According to r²SCAN, Fe₂UO₆ (space group C2/m, No. 12) has a crystallographic density D_x of 7.00 g/cm3, an energy relative to competing phases of 35 meV per atom and a cohesive energy (E_coh) of 5.88 eV/atom. According to r2SCAN+U, SrMnTeO₆ (space group P312, No. 149) has an atomic volume of 13.5 Å3/atom. At the PBEsol+DMFT at 600 K with a fixed double counting level, VCrAs₂ (space group Pmn2₁, No. 31) (double counting: fixed, kelvin: 600) shows a percentage of magnetic-ion-derived states at the poorer edge of the DMFT gap E_g, reported as 0 if E_g is zero or set by a wide band of 0.0 %. At the PBE level, Ca₃PbH₂ (space group Cmcm, No. 63) shows a ΔH_f of -0.59 eV/atom. At the r²SCAN level, Cs₂As₃ (space group Fmmm, No. 69) shows a calculated bandgap of 0.71 eV. At the r2SCAN+rVV10 level, InTaS₂ (space group R3m, No. 160) shows a calculated bandgap of 0.00 eV. At the r²SCAN level, Ba₂Mn₄AsP₃ (space group P4mm, No. 99) shows a maximum atomic magnetic moment μ_max of 3.77 μB, a volume magnetization μ_0M of 0.00 T and an E(lowest non-FM order) − E(FM) of -492 meV per magnetic atom. According to r²SCAN, Na2CdSi (space group P63/mmc) has a crystallographic density D_x of 3.12 g/cm3, a cohesive energy (E_coh) of 1.98 eV/atom and a density of states at the Fermi level of 0.204 per eV per atom. As measured, MnO2 (P42/mnm) has an ordered moment of 2.34 μB (for Mn). At the r²SCAN level, hollandite-type MnO₂ shows a maximum atomic magnetic moment μ_max of 2.46 μB, a volume magnetization μ_0M of 0.00 T and an E(lowest non-FM order) − E(FM) of -43 meV per magnetic atom. According to r²SCAN, SrIrGe₃ (space group I4mm, No. 107) has a total magnetic moment per atom of 0.00 μ_B/atom. According to PBE, Sr₂Rh₅B₄ (space group Fmmm, No. 69) has a calculated bandgap of 0.00 eV. In experiments on NaO3 (Imm2), the volume is 13.33 Å³/atom (diffraction). At the r2SCAN+rVV10 level, NaO₃ (space group Imm2, No. 44) shows an atomic volume of 12.7 Å3/atom. At the r²SCAN level, Ag5Fe3Al2S10 (space group Pm) shows a ΔH_f of -0.61 eV/atom. At the r²SCAN level, Ag₂SiTe₃ (space group Imm2, No. 44) shows a crystallographic density D_x of 5.68 g/cm3, a cohesive energy (E_coh) of 2.95 eV/atom and a density of states at the Fermi level of 0.126 per eV per atom. According to r2SCAN+rVV10, Pb₂CuO₃ (space group Ibam, No. 72) has an atomic volume of 17.8 Å3/atom. In the lab, LiBO2 (P21/c) shows a density of 2.18 g/cm³. According to r²SCAN, α-LiBO₂ (treated as non-magnetic) has a crystallographic density D_x of 2.24 g/cm3 and a cohesive energy (E_coh) of 5.91 eV/atom. In the lab, Mn3Ir (Pm-3m) shows a density of 11070 kg/m³, or 11.07 g/cm³ (L12 (AuCu3 type)). At the PBE level, L12 Mn₃Ir shows a crystallographic density D_x of 11.84 g/cm3, an energy relative to competing phases of -8 meV per atom, a cohesive energy (E_coh) of 4.94 eV/atom and a density of states at the Fermi level of 0.81 per eV per atom. At the PBE level, W₃Mo₂Re₂C₇ (space group C2, No. 5) shows a calculated bandgap of 0.00 eV. According to r²SCAN, Rb4CrSe3 (space group Cc) has a crystallographic density D_x of 3.45 g/cm3, an energy relative to competing phases of 66 meV per atom and a cohesive energy (E_coh) of 2.84 eV/atom. In the lab, SrBiO3 (P21/c) shows a volume of 15.38 Å³/atom (diffraction). At the r²SCAN level, SrBiO₃ (space group Pnma, No. 62) shows an atomic volume of 15.5 Å3/atom. At the HSE06, on r2SCAN's cells level, Cs₂Na₄Te₃ (space group I4/mmm, No. 139) shows a pressure coefficient of the HSE06 band gap of 175.0 meV per GPa. According to r²SCAN, Eu₂AlSiO₆ (space group Fm3̄m, No. 225) (remark: the magnetic order is undecided) has a total magnetic moment per atom of 1.30 μ_B/atom. According to r²SCAN, KLaAl2Si2 (space group P-3m1) has a shear modulus μ of 35 GPa and a Young's modulus of elasticity of 84 GPa. At the r2SCAN+U level, Sr₄CrRuTc₂O₁₂ (space group P4/m, No. 83) shows a total magnetic moment per atom of 0.00 μ_B/atom. At the r2SCAN+rVV10 level, V₂Ru (space group I4/mmm, No. 139) shows a ΔH_f of -0.37 eV/atom. According to r²SCAN, ScPtSi (space group Pnma, No. 62) has a crystallographic density D_x of 8.96 g/cm3, an energy relative to competing phases of -56 meV per atom, a cohesive energy (E_coh) of 6.06 eV/atom and a density of states at the Fermi level of 0.36 per eV per atom. According to PBE, TiTaRu₂ (space group Fm3̄m, No. 225) has an atomic volume of 15.3 Å3/atom. According to r2SCAN+U, Sr₂FeScO₅ (space group Ima2, No. 46) has a total magnetic moment per atom of 0.00 μ_B/atom. At the r2SCAN+rVV10 level, Ni₂TaTe₂S (space group P2₁/m, No. 11) shows a total magnetic moment per atom of 0.00 μ_B/atom. At the r²SCAN level, Sr2MnSiF2 (space group P63/mmc) shows an energy gain of the lowest magnetic state found (collinear or noncollinear) over the trial's own order of 25.4 meV per magnetic atom, a frozen-geometry noncollinear (NCL) energy gain of 12.9 meV per magnetic atom, a spin-spin angle θ_ij of the nearest noncollinear pair of 120 °, an energy gain of noncollinear order over the lowest collinear state of 10.6 meV per magnetic atom, an energy gain of noncoplanar order over the lowest coplanar or collinear state of 0.0 meV per magnetic atom and an energy of the FM state above the lowest magnetic order (collinear or noncollinear) of 123 meV per magnetic atom. According to rev-vdW-DF2, Ba₃PtI₄ (space group P3̄m1, No. 164) has a crystallographic density D_x of 5.13 g/cm3 and an energy relative to competing phases of 144 meV per atom. In experiments on Sb2O5 (C2/c), the formation enthalpy is -971.9 kJ/mol (298 K). According to r²SCAN, Sb₂O₅ (space group C2/c, No. 15) has a ΔH_f of -1.42 eV/atom.